Simulation summary

monoclinic Ti3VO8 (Cm, No. 8) (+1% biaxial strain in the (001) plane) was studied in GGA-PBEsol, where its net spin moment equals 0.08 Bohr magnetons per atom.
A two-dimensional structure of Sn2GeSe6 (+6% biaxial strain in its plane) was studied in GGA-PBE (remark: without LO-TO splitting), where its highest Γ-point phonon frequency equals 238 cm^-1.
Within MACE-MPA-0 (machine-learned potential), orthorhombic IrCo2NiAl4 (Pmmm, No. 47) (-2.25% biaxial strain in the (001) plane, other dimensions held) is found to have an energy relative to the unstrained structure of 18.69 meV/atom and a mean in-plane stress (negative in compression) of -11.57 GPa.
orthorhombic Ti5NiBSi2 (Amm2, No. 38) (+1% biaxial strain in the (001) plane) was studied in GGA-PBEsol, where its electronic DOS in a window of about ±0.2 eV centered on the Fermi energy equals 0.941 states/eV per atom, its energy relative to the unstrained structure equals 2.378 meV/atom and its mean in-plane stress (negative in compression) equals 2.887 GPa.
Within r2SCANh, trigonal Ga3PAs2 (P3m1, No. 156) is found to have a theoretical bandgap of 1.86 eV.
cubic Ni2CuSn (F-43m, No. 216) was studied in r2SCAN+rVV10, where its electronic DOS in a window of about ±0.2 eV centered on the Fermi energy equals 0.526 states/eV per atom and its mean magnitude of the group velocity on the Fermi surface equals 6.496 10⁵ m/s.
Within GGA-PBEsol, cubic La2RuAlO6 (Fm-3m, No. 225) is found to have a V/N of 11.3 Å3/atom.
Within GGA-PBEsol, rhombohedral HgZnSSe (R3m, No. 160) (-1% biaxial strain in the (0001) plane) is found to have a strain along the (0001) plane normal of 0.786 %.
Within GGA-PBE, monoclinic FeCrB7C (Pm, No. 6) is found to have an electronic DOS in a window of about ±0.2 eV centered on the Fermi energy of 0.376 states/eV per atom.
Within WC, tetragonal HfVO4 (P4/mmm, No. 123) is found to have an electronic DOS in a window of about ±0.2 eV centered on the Fermi energy of 0.382 states/eV per atom, a spin polarization near the Fermi level of 100 % and a highest spin magnetic moment among all atomic sites of 1.016 Bohr magnetons.
bismuth-IV was studied in GGA-PBE, where its electronic DOS in a window of about ±0.2 eV centered on the Fermi energy equals 0.540 states/eV per atom.
Within MACE-MPA-0 (machine-learned potential), RuIrCu6Al8 (Cmmm) is found to have a V/N of 13.2 Å3/atom.
D022 tantalum trialuminide was studied in r2SCAN meta-GGA, where its V/N equals 15.6 Å3/atom. In experiments on it, the volume is 15.75 Å³/atom (293 K, diffraction).
Within DFT-LDA, tetragonal RbTi2PCl6 (P4/mmm, No. 123) (on the lattice of RbZr2PCl6) is found to have an electronic DOS in a window of about ±0.2 eV centered on the Fermi energy of 1.637 states/eV per atom, a spin polarization near the Fermi level of 30.45 % and a highest spin magnetic moment among all atomic sites of 1.203 Bohr magnetons.
Within GGA-PBEsol, monoclinic Mg3CdZn2O6 (Cm, No. 8) (+1.2% biaxial strain in the (001) plane) is found to have a longest center-to-vertex distance in the Mg coordination polyhedron of 2.015 Å and a strain along the (001) plane normal of -1.486 %.
Within r2SCAN meta-GGA, rock-salt hafnium nitride (Fm-3m, No. 225) is found to have an electronic DOS in a window of about ±0.2 eV centered on the Fermi energy of 0.296 states/eV per atom, a mean magnitude of the group velocity on the Fermi surface of 11.10 10⁵ m/s, a G_H of 172.3 GPa, a Hill-averaged Young's modulus of 431.9 GPa, an elastic stiffness constant C11 of 633.2 GPa and an elastic stiffness constant C12 of 121.5 GPa. Experimentally, it has a shear modulus of 202 GPa (cubic), a Young's modulus of 498 GPa (rock salt, orientation average from single-crystal elastic constants), a C11 of 679 GPa (295 K, neutron scattering) and a C12 of 119 GPa (rock salt).
orthorhombic Si3N2O3 (Cmc21, No. 36) was studied in HSE06@PBE, where its theoretical lowest direct bandgap equals 4.854 eV.
tetragonal Zr2SnSiO8 (I-4m2, No. 119) (+1% biaxial strain in the (001) plane) was studied in rigid-ion Morse (force field), where its V/N equals 12.4 Å3/atom.
YSc2InN4 (I4/mmm) (-0.8% uniaxial strain along [110]) was studied in SevenNet-0 (machine-learned potential), where its V/N equals 12.8 Å3/atom.
LiMgAuSn (F-43m) was studied in GGA-PBEsol, where its cell length a equals 6.600 Å, its mass density equals 8.016 g/cm³ and its mean NN distance equals 2.858 Å. In experiments on it, a = 6.465 Å (diffraction).
orthorhombic Au4PbSnP4 (Amm2, No. 38) (-2.25% biaxial strain in the (001) plane) was studied in GGA-PBE, where its longest center-to-vertex distance in the Pb coordination polyhedron equals 3.312 Å and its strain along the (001) plane normal equals 1.301 %.
monoclinic YSc6InN8 (C2/m, No. 12) was studied in GGA-PBEsol, where its formation energy from the elements equals -2.01 eV atom⁻¹.
skutterudite CeFe4P12 was studied in RPBE (remark: doubtful: it includes the strain energy of another functional's geometry), where its formation energy from the elements equals -0.55 eV atom⁻¹.
Within GGA-PBEsol, rock-salt germanium selenide is found to have a longitudinal sound velocity v_l (polycrystalline) of 4.788 km/s, a polycrystalline transverse sound velocity of 2.927 km/s and a Debye temperature derived from elastic moduli of 346.4 K.